Simulation summary

We ran PET-OMAD-S (machine-learned potential) on Hf<sub>4</sub>ZrC<sub>5</sub> [#166] (remark: without LO-TO splitting) and found that its highest zone-center phonon frequency is 666 cm⁻¹.
When SnPtS<sub>2</sub>Se<sub>2</sub> [#10] is calculated with r2SCAN+rVV10 (remark: without LO-TO splitting), the highest zone-center phonon frequency is 312 cm⁻¹.
Experimentally, MgS (Fm-3m) has a highest zone-centre phonon of 240 cm⁻¹ (infrared spectroscopy). We ran LDA on zinc-blende MgS (remark: without LO-TO splitting) and found that its highest zone-center phonon frequency is 349 cm⁻¹.
When hexagonal BaCl<sub>2</sub> is calculated with PBEsol (remark: without LO-TO splitting), the highest zone-center phonon frequency is 220 cm⁻¹.
Measurements on Sn (alpha (diamond cubic), Fd-3m) find a highest zone-centre phonon of 196.7 cm⁻¹ (film, 300 K, Raman mapping). We ran SevenNet-l3i5 (machine-learned potential) on α-Sn [#227] (remark: without LO-TO splitting) and found that its highest zone-center phonon frequency is 153 cm⁻¹.
In the lab, unstrained InGaP2 (alloy, F-43m) shows a highest zone-centre phonon of 372 cm⁻¹ (infrared transmission). We ran PBEsol on InGaP2 [P-4m2] (on the lattice of InGaAs2) (remark: without LO-TO splitting) and found that its highest zone-center phonon frequency is 291 cm⁻¹.
We ran PBEsol on In6AlP3Sb4 [R3m] (at 1.5 GPa) (remark: without LO-TO splitting) and found that its highest zone-center phonon frequency is 326 cm⁻¹.
We ran PBEsol+D3(BJ) on InAlPSb [Pmm2] (-1.2% uniaxial strain along [001]) (remark: without LO-TO splitting) and found that its highest zone-center phonon frequency is 396 cm⁻¹.
We ran GFN1-xTB (tight binding) on GaAlP2 [P-4m2] (at 1.5 GPa) (remark: without LO-TO splitting) and found that its highest zone-center phonon frequency is 386 cm⁻¹.
We ran PET-OMat-S (machine-learned potential) on Hg4SeSTe2 [P4/mmm] (remark: without LO-TO splitting) and found that its highest zone-center phonon frequency is 139 cm⁻¹.
When MgLa2TiO6 (P21/c) is measured, the highest zone-centre phonon is 722.2 cm⁻¹ (powder, Raman). We ran SevenNet-l3i5 (machine-learned potential) on MgLa2TiO6 [P4/mmm] (remark: without LO-TO splitting) and found that its highest zone-center phonon frequency is 699 cm⁻¹.
When CaBe<sub>3</sub>O<sub>8</sub> [#148] is calculated with SevenNet-l3i5 (machine-learned potential) (remark: without LO-TO splitting), the highest zone-center phonon frequency is 1599 cm⁻¹.